formula & space group & case & theory & result & measured \\
\hline
Ca4Zr4TiGe7O28 & P1 & - & DFT (r2SCAN) & cell volume per atom 13.5 Å^3/atom & - \\
HfZrSb & Pnma & (210) surface & BEEF-vdW, on RPBE's structures & E_ads of CO (BEEF-vdW) -2.41 eV & - \\
monoclinic Ga2Se3 & - & Pd_Ga defect & the study of a defect (r2SCAN, against HSE06's band edges, with one trapped carrier's self-interaction removed) & E_form (mid-gap Fermi level, growth conditions favoring the defect) 1.40 eV; defect formation energy at mid-gap on the lowest-energy site under the most favorable growth conditions 1.40 eV & - \\
Zn2Pd8Sb & C2/m, #12 & - & DFT (r2SCAN) & magnetization M 0.00 Bohr magnetons per atom & - \\
MgBeTe2 & I-42d & Nb on Mg's site & the study of a defect in HSE06 (with r2SCAN+rVV10's lattice and size correction) & HSE06 donor ionization energy 1.37 eV; EA − E_VBM of the defect (HSE06) 2.48 eV; HSE06 trap depth of the deepest defect level, relative to the nearest band edge 1.37 eV & - \\
SnNiYb & Pnma, #62 & - & r2SCAN+rVV10 & ρ 9.84 g/cm^3; formation energy with respect to competing phases -57 meV/atom; cohesive energy of the solid 4.16 eV/atom; density of states at the Fermi level 1.00 per eV per atom & - \\
Mo2Sc2C3 & C2/m, #12 & (3 1 -1) slab & the study of adsorption in the RPA (on RPBE's orbitals and structures) & E_top − E_other for CO (RPA, most favorable other site) 0.00 eV & - \\
BaSiO3 & P212121 & - & hybrid DFT (HSE06) & calculated minimum direct energy gap 6.50 eV & - \\
ZrScN2 & P4/mmm, #123 & Sb at infinite dilution & DFT (r2SCAN) & ΔH_sol(Sb) 4.30 eV; E_sol(Sb) at the solubility limit 4.30 eV; ΔV_rel(Sb) 7.0 Å3 & - \\
Zr2Se & Pnnm, #58 & (1 0 0) slab & BEEF-vdW, on RPBE's structures & H adsorption energy (BEEF-vdW) -1.20 eV & - \\
TiNdGe & P4/nmm, #129 & - & DFT (r2SCAN) & cell volume per atom 22.7 Å^3/atom & volume = 22.06 Å³/atom (diffraction) \\
Cd3ZnS4 & P-43m & - & r2SCAN+rVV10 & Eb (hydrogenic donor) 30.5 meV; effective Bohr radius of a hydrogenic donor 26.5 Å; ε_static (point-charge screening) 8.9 & - \\
AlIn2AgSb2Te2 & P-4m2, #115 & - & r2SCAN+rVV10 & magnetization M 0.00 Bohr magnetons per atom & - \\
La2CaS4 & I-42d, #122 & - & DFT (r2SCAN) & magnetization M 0.00 Bohr magnetons per atom & - \\
Ag3NSeO3 & R3c, #161 & - & a search for surface states (r2SCAN) & calculated in-gap extent of unoccupied surface states below the bulk CBM 0.00 eV; calculated extension of filled surface states into the gap from the valence band edge 0.05 eV; calculated portion of the bandgap spanned by surface states 0.05 eV & - \\
CrGdTeO6 & P-31c, #163 & - & r2SCAN+U & free energy of adsorption ΔG_ads of OH 0.66 eV; η_OER 0.98 V; ΔG(OH* → O*) 0.94 eV; absolute deviation of ΔG_O − ΔG_OH from 1.6 eV 0.66 eV & - \\